With SevenNet-0 (machine-learned potential), we obtain for ZnSiO3 (zinc metasilicate) in Ibam (input structure in space group C2/c) an E_f of -2.28 eV atom⁻¹. As measured, ZnSiO3 (phase not stated) has a formation enthalpy of -1263 kJ/mol (298 K).

With LAK, we obtain for Al4Sb3Bi in Cm (fixed Ga4Sb3Bi cell) a calculated minimum direct band gap of 1.223 eV.

With PET-MAD-S 1.6 (machine-learned potential), we obtain for Pb2HfTiO6 in Pmm2 ((001) biaxial strain, ε = +0.5%) an atomic volume of 13.6 Å³ per atom.

Calculations on KLaRu2O6 in Amm2 (+3.6% biaxial strain in the (001) plane) with DFT-PBEsol yield a maximum distance from Ru to its first-shell neighbors of 2.086 angstrom and a strain component in the direction normal to (001) of -3.542 %.

Calculations on Hf3Si3N8 in R-3m with rev-vdW-DF2 yield an atomic volume of 10.8 Å³ per atom.

Calculations on c-zirconia with DFT-r2SCAN yield a calculated minimum direct band gap of 4.333 eV. Measurements on ZrO2 (monoclinic, P21/c) find a smallest direct gap of 5.3 eV (electron energy loss spectroscopy).

Calculations on Cs2CoTi2O6 in C2221 with PBE+U yield an atomic volume of 19.5 Å³ per atom.

Calculations on a sheet of CdInAlSe4 with PBE+D3(BJ) (remark: doubtful: it includes the strain energy of another functional's geometry) yield an E_f of -0.53 eV atom⁻¹.